Calculated properties

Crystal, Space group, System, Functional, Remark, Result, observed
RhNiAl2, C2/m, -, r2SCAN meta-GGA, -, average DOS within approximately ±0.2 eV of the Fermi level 0.541 states/eV per atom; average vF 4.589 10⁵ m/s, -
OP2V4, "P-6m2, #187", external pressure of 10 GPa, GGA-PBEsol, -, average volume per atom 12 A^3/atom, -
CaCo2Zn9, P6/mmm, -2.4% biaxial strain in the (0001) plane, GGA-PBEsol, -, unit cell dimension a 8.134 angstrom; c-axis lattice parameter 3.040 angstrom; mass per unit volume 7.115 g/cm^3; mean distance to the closest neighbouring atom 2.486 angstrom; min. Zn–1NN distance 2.348 angstrom; longest center-to-vertex distance in the Zn coordination polyhedron 3.099 angstrom, -
zinc-blende AlAs, F-43m, -3% biaxial strain in the (001) plane, GGA-PBE, -, "minimum optical phonon frequency ω_min at the Γ point (imaginary modes negative) 355.8 1/cm; direction-averaged optical dielectric constant 9.420; n_avg (long-wavelength limit, mean over directions) 3.069", "unstrained AlAs (F-43m): electronic permittivity 8.16; unstrained AlAs (zincblende, F-43m): refractive index 3.2 (298 K)"
RuCuAl2, P4/mmm, -, GGA-PBE, -, bulk modulus B 156 GPa, -
AuCu3-type Bi3La, -, -, PBE+D3, -, ν (Hill average) 0.418, -
ordered In0.6Ga0.4Sb, "R3m, #160", (0001)-plane biaxial strain: -3%, GGA-PBEsol, -, average DOS within approximately ±0.2 eV of the Fermi level 0.041 states/eV per atom; E_strained − E_unstrained 18.17 meV atom⁻¹; mean in-plane stress σ∥ (positive = tensile) -3.104 GPa, -
rh-In2O3, -, -, GGA-PBEsol, without LO-TO splitting, top zone-centre optical mode 589 1/cm, "highest zone-centre phonon 590 cm⁻¹ (the highest Raman-active mode, of Eg symmetry, at room temperature, by Raman scattering, on a powder)"